Within r2SCAN+SOC, ordered Ba0.5Sr0.5CaZnN2 (Amm2, No. 38) is found to have an average volume per atom of 18.7 Å³/atom.
Within HSE03, CaIn4Ti2 (I4/mmm, No. 139) is found to have an average volume per atom of 22.2 Å³/atom.
Within HSE06 hybrid DFT, CuGa3Ir4 (Fmmm, No. 69) is found to have an average volume per atom of 13.5 Å³/atom.
Co4Rh3 (R3m, No. 160) was studied in DFT (PBEsol), where its average volume per atom equals 12.0 Å³/atom.
Within DFT (PBEsol), Au4Cu2Zn3 (C2/m, No. 12) is found to have an average volume per atom of 14.7 Å³/atom.
Within DFT (PBEsol), BeSeTe2Zn2 (Cm, No. 8) is found to have an average volume per atom of 24.1 Å³/atom.
Fe2Nb4NiPtSn4 (I-4, No. 82) was studied in r2SCAN+rVV10, where its average volume per atom equals 18.1 Å³/atom.
GaPbV4 (P4/mmm, No. 123) was studied in DFT (PBEsol), where its average volume per atom equals 14.9 Å³/atom.
Br2Cl4K2S (I4/m, No. 87) was studied in SevenNet-l3i5 (machine-learned potential), where its average volume per atom equals 29.5 Å³/atom.
Within r2SCAN meta-GGA, La4Pd3PtY6 (P1, No. 1) is found to have an average volume per atom of 28.5 Å³/atom.
Within PET-OMat-S (machine-learned potential), AsNi5 (C2/m, No. 12) is found to have an average volume per atom of 11.3 Å³/atom.
Within r2SCAN+D3(BJ), As2Se3 (arsenic(III) selenide) (Pnma, No. 62) is found to have an average volume per atom of 24.7 Å³/atom. When As2Se3 (P21/c) is measured, the volume is 25.93 Å³/atom (diffraction).